Simulation summary

cobalt nickel silicide Co2NiSi6 [I4/mmm, #139]
functional: PBEsol
volume: 12.6 A^3/atom

thallium gallium ditelluride [I4/mcm, #140]
functional: MS2
volume: 29.8 A^3/atom
observed: volume 30.48 Å³/atom (diffraction)

tantalum niobium carbide Ta2NbC3 [P-3m1, #164]
functional: PBE
volume: 11.2 A^3/atom

zinc-blende Si0.5Ge0.5
functional: revPBE
volume: 22.9 A^3/atom

Sc4AlGaN6 [C2/m]
functional: PBEsol
volume: 10.5 A^3/atom

corundum-type gallium sesquioxide
functional: r2SCAN
volume: 9.7 A^3/atom
observed: Ga2O3 (C2/m): volume 10.44 Å³/atom (273 K, diffraction)

Cs2SiF6 [Fm-3m]
functional: PBEsol
volume: 19.2 A^3/atom
observed: volume 19.52 Å³/atom (diffraction)

zinc-blende Sn0.5Ge0.5
functional: LDA
volume: 27.3 A^3/atom

ordered InSe0.5S0.5 [Cm, #8]
functional: PBE+D3(BJ)
volume: 27.8 A^3/atom

ordered CoAl0.25Ga0.75 [Im-3m, #229]
functional: r2SCAN
volume: 11.4 A^3/atom

minium (trilead tetraoxide)
functional: PBEsol
volume: 18.6 A^3/atom
observed: volume 18.20 Å³/atom (293 K, diffraction)

Ga2PbGeTe2 [C2/m, #12]
functional: rev-vdW-DF2
volume: 31.4 A^3/atom

ordered ScHf2.5Zr0.5N [Amm2, #38]
functional: PBEsol
volume: 18.0 A^3/atom

PdTeSe [P2_13, #198]
functional: LDA
volume: 20.9 A^3/atom

Au-Ag-Sn compound Au2AgSn [Cmcm, #63]
functional: PET-OMAD-S (machine-learned potential)
volume: 18.5 A^3/atom

ordered Sn0.25Si0.25Ge0.5 [R3m, #160]
functional: PET-MAD-S 1.6 (machine-learned potential)
volume: 25.0 A^3/atom

indium(II) telluride [C2/m, #12]
functional: PET-MAD-S 1.6+D3(BJ) (machine-learned potential)
remark: doubtful: it relaxed to a cell whose proportions differ from the given one's by over 8%
volume: 32.4 A^3/atom
observed: InTe (Fm-3m): volume 29.22 Å³/atom (diffraction)

Mo-Pt-Au compound Mo2Pt3Au3 [P4mm, #99]
functional: EAM (force field)
volume: 16.4 A^3/atom

ordered Cd0.6Hg0.2Zn0.2Te [P1, #1]
functional: Stillinger-Weber (force field)
volume: 32.7 A^3/atom

zinc tin nitride [P-6m2, #187]
functional: PBEsol
volume: 12.8 A^3/atom

magnesium tin nitride [P3m1, #156]
functional: PET-OMAD-S (machine-learned potential)
volume: 14.0 A^3/atom

ordered Hf0.5Zr0.5GeO4 [I-4, #82]
functional: MACE-MPA-0 (machine-learned potential)
volume: 10.7 A^3/atom

ordered Ta0.5Nb0.5HfSi2 [Pmmm, #47]
functional: PBEsol
volume: 16.1 A^3/atom

ordered LiTa0.5Nb0.5O3 [R3, #146]
functional: PBEsol
volume: 10.5 A^3/atom